Calculations on hexagonal TaSnS4 in No. 187 with r²SCAN+D3(BJ) yield a V/N of 21.0 Å^3/atom.
Calculations on orthorhombic BaPbZr2O6 in No. 25 (uniaxially strained by -1.2% along [100]) with PBE yield a V/N of 15.0 Å^3/atom.
Calculations on B3 AlSb (-1.2% (001) biaxial strain) with PBE yield a V/N of 29.9 Å^3/atom. When unstrained AlSb (F-43m) is measured, the volume is 28.86 Å³/atom (diffraction).
Calculations on rhombohedral BiFeO3 in No. 160 (P = 12 GPa) with PBEsol yield a V/N of 10.7 Å^3/atom. Experiment gives BiFeO3 (R3c) at ambient pressure a volume of 12.46 Å³/atom (298 K, diffraction).
With PET-OMat-S (machine-learned potential), we obtain for orthorhombic ordered Mg0.25Cd0.75S in No. 38 a V/N of 25.4 Å^3/atom.
Calculations on Hf2ZrGeO8 in C222 with MACE-MPA-0 (machine-learned potential) yield a V/N of 13.5 Å^3/atom.
Calculations on trigonal BAlAsSb in No. 156 with PET-OMat-S (machine-learned potential) yield a V/N of 20.7 Å^3/atom.
Calculations on orthorhombic VNbO4 in No. 65 with PBE yield a V/N of 11.2 Å^3/atom.